trigonal Ta₂Sn₂S₇Se [P3m1], at a pressure of 1 GPa | rVV10 | cell volume per atom 21.6 A^3/atom
stannite-type CuMn₂InSe₄ [I4̄2m] | SevenNet-0 (machine-learned potential) | cell volume per atom 25.6 A^3/atom
tetragonal barium lanthanum yttrium sulfide Ba₈LaYS₁₀ [P4] | MACE-MPA-0 (machine-learned potential) | cell volume per atom 31.4 A^3/atom
orthorhombic magnesium mercury zinc sulfide MgHg₄Zn₂S₇ [Imm2] | SG4 | cell volume per atom 23.1 A^3/atom
orthorhombic Pb₂MgGeS₄ [Pmm2] | DFT-r2SCAN | cell volume per atom 22.7 A^3/atom
Mn5PtPdNi3 [Amm2] | DFT-PBEsol | cell volume per atom 13.0 A^3/atom
tetragonal intermetallic Ta₃Ru₄Ti [I4/mmm] | DFT-r2SCAN | cell volume per atom 15.4 A^3/atom
monoclinic silicon(IV) fluoride (SiF₄) [C2/c] | HSE06+D3 (remark: doubtful: two programs disagree under rVV10) | cell volume per atom 15.1 A^3/atom; vs expt.: SiF4 (I-43m): volume = 15.83 Å³/atom (diffraction)
Cu2CdSiS3Se [Cm] | MACE-MPA-0 (machine-learned potential) | cell volume per atom 20.5 A^3/atom
monoclinic Sc₂In₂P₃F₃ [C2], uniaxial [010] strain of -1.5% | PET-MAD-S 1.6 (machine-learned potential) | cell volume per atom 20.4 A^3/atom
hexagonal calcium difluoride (CaF₂) [P6₃/mmc], at a pressure of 4 GPa | DFT-PBEsol | cell volume per atom 11.4 A^3/atom; vs expt.: CaF2 (Fm-3m) at ambient pressure: volume = 13.50 Å³/atom (100 K, diffraction)
hexagonal strontium gold arsenide SrAuAs [P6̄m2], at a pressure of 0.5 GPa | DFT-r2SCAN | cell volume per atom 24.7 A^3/atom
tetragonal BeGa₂SiN₄ [I4̄2m] | DFT-HSE06 | cell volume per atom 9.8 A^3/atom
Fe4Ir2GaSn [P-4m2] | DFT-r2SCAN | cell volume per atom 13.8 A^3/atom
tetragonal zinc molybdenum oxide (ZnMoO₄) [I4₁/a] | PET-MAD-S 1.6 (machine-learned potential) | cell volume per atom 11.2 A^3/atom; vs expt.: ZnMoO4 (P-1): volume = 14.27 Å³/atom (diffraction)
cubic PuAl₃, +3% (001) biaxial strain | rVV10 | cell volume per atom 20.2 A^3/atom